DFT results

Formula & Space group & Case & Functional & Remark & Result & measured \\
\hline
monoclinic Hf₃VSe₆Te₂ & Pm & freestanding sheet, 1L nanosheet & TASK & - & calculated band gap 0.00 eV & - \\
hcp Ag & - & - & r²SCAN & - & lattice constant a 2.902 Å; lattice constant c 4.753 Å; density 10.33 g/cm³; mean distance to the nearest neighbour 2.902 Å; mean distance from Ag to its 12 nearest neighbours 2.905 Å & a = 2.93, c = 4.79 Å (diffraction); Ag (cubic, Fm-3m): density = 10.49 g/cm³ \\
tetragonal MgLa₆Sn & P4/mmm & - & OFR2 & - & volume 31.7 Å³ per atom & - \\
rhombohedral Ba₃Y₄O₉ & R3 & Ta_Y center (site 4 of 4), 8.33% Ta doping & r²SCAN & - & net spin moment of the cell 2 μB; largest spin moment on one atom 0.099 μB & - \\
monoclinic La₂Al₂SiGeO₁₀ & C2 & - & r²SCAN & - & formation energy -3.22 eV per atom & - \\
Mn2Fe & C2/c & (001) surface, 5.9 Å film & PBEsol & doubtful & work function 5.14 eV & - \\
chalcopyrite AgAlTe₂ & - & Ni_Ag center, substituted fraction x = 1/8 & r2SCAN+rVV10 & - & net spin moment of the cell 1 μB; largest spin moment on one atom 0.866 μB & - \\
hexagonal Mg₃Ir₂PtIn₃(101̄0) surface & P6̄2m & film thickness 6.6 Å & HSE06 & doubtful & density of states within about 0.2 eV of the Fermi level 0.438 states/eV per atom & - \\
Ca2AgCu2 & C2/c & (100) surface, 14.2 Å film & r2SCAN+rVV10 & - & density of states within about 0.2 eV of the Fermi level 0.457 states/eV per atom & - \\
rhombohedral Sr₂PdAl(112̄0) surface & R3m & film thickness 17.4 Å & BLYP & - & work function 2.62 eV & - \\
orthorhombic MgHf₂O₅(001) surface & Cmcm & film thickness 10.4 Å & LDA & - & electron affinity 2.17 eV & - \\
Cd4HgSeTe4 & Imm2 & (100) surface, 6.8 Å film & HSEsol & - & calculated smallest direct gap 1.976 eV & - \\
B2 RhIn & - & Cr_Rh center, substituted fraction x = 1/16 & r²SCAN & - & density of states within about 0.4 eV of the Fermi level 0.449 states/eV per atom; spin polarisation near the Fermi level 2.09 %; net spin moment of the cell 2.057 μB; largest spin moment on one atom 3.711 μB & - \\
NbWGeSi3 & P4mm & neutral Si-on-Nb antisite, 24-atom cell, from the pure elements & LAK & doubtful: it includes the strain energy of another functional's geometry & formation energy 4.98 eV & - \\
monoclinic MgCd₂O₃(010) surface & Cc & film thickness 15.6 Å & HISS & - & calculated band gap 3.00 eV & - \\
orthorhombic Ge₂Si₂C(100) surface & Imm2 & film thickness 5.4 Å & AM05 & - & calculated band gap 0.00 eV & - \\
AuIn₈Bi₂ & - & (100)-oriented film, film thickness ~8 Å, plane indexed on the ordered lattice, Ga replacing the outermost In atoms & LDA & - & density of states within about 0.2 eV of the Fermi level 0.501 states/eV per atom & - \\
monoclinic BaSn₂O₃(110) surface & C2/c & film thickness 15.0 Å & r²SCAN & - & surface energy 0.45 J/m² & - \\
tetragonal MnGaSn(001) surface & I4/mmm & film thickness 18.3 Å & PBEsol & - & work function 4.69 eV & - \\
Ni6CuAgSnPb11 & Pm & - & PBEsol & - & volume 21.4 Å³ per atom & - \\
trigonal Ag₂Cu₂Al & P3m1 & - & r²SCAN & - & formation energy 0.04 eV per atom & - \\
monoclinic Mo₂Ru₃Co & Cm & - & PBEsol & - & density of states within about 0.4 eV of the Fermi level 1.030 states/eV per atom; spin polarisation near the Fermi level -1.26 %; largest spin moment on one atom 0.293 μB & - \\
cubic Mg₂Sc₆C & Fm3̄m & N_C center, substituted fraction x = 1/4 & rev-vdW-DF2 & doubtful: it includes the strain energy of another functional's geometry & substitution energy -2.39 eV & - \\
orthorhombic Rb₂CdSn & Cmcm & - & HSE12 & - & calculated widest gap near the Fermi level 0.691 eV; calculated gap between filled and empty levels 0.691 eV & - \\
tetragonal Sr₄BiTe₂Br & I4/mmm & - & r²SCAN & - & calculated band gap 1.36 eV & - \\
tetragonal AlB₂N₂P & I4̄m2 & - & PET-OMat-S (machine-learned potential) & - & volume 9.5 Å³ per atom & - \\
monoclinic Y₈RuCu₂ & C2/m & - & r²SCAN & - & formation energy -0.19 eV per atom & - \\
rhombohedral Sc₆IrO₁₂ & R3̄ & - & MACE-MPA-0+D3(BJ) (machine-learned potential) & - & elastic constant C44 79.63 GPa; Poisson's ratio (Hill average) 0.321; longitudinal speed of sound in a polycrystal 7.046 km/s; transverse speed of sound in a polycrystal 3.618 km/s; elastic Debye temperature 535.7 K & - \\
orthorhombic MgCd₂S₂Se(100) surface & Imm2 & film thickness 6.2 Å & HSE06 & - & electron affinity 3.56 eV & - \\
orthorhombic La₂NiN₂ & Fmmm & - & r²SCAN & - & density of states within about 0.4 eV of the Fermi level 0.398 states/eV per atom; shear modulus (Hill average) 54.99 GPa; Young's modulus (Hill average) 142.8 GPa; Poisson's ratio (Hill average) 0.299; longitudinal speed of sound in a polycrystal 5.189 km/s; transverse speed of sound in a polycrystal 2.778 km/s & - \\
Ga3AlP2Sb2 & R3m & (11-20) surface, 8.2 Å film & r²SCAN & - & mean distance to the nearest neighbour 2.421 Å; distance between the film's outermost nuclei 7.237 Å; shortest distance between two atoms 2.328 Å & - \\
rhombohedral MgHgF₂ & R3̄m & - & PBEsol & - & density of states within about 0.4 eV of the Fermi level 0.088 states/eV per atom & - \\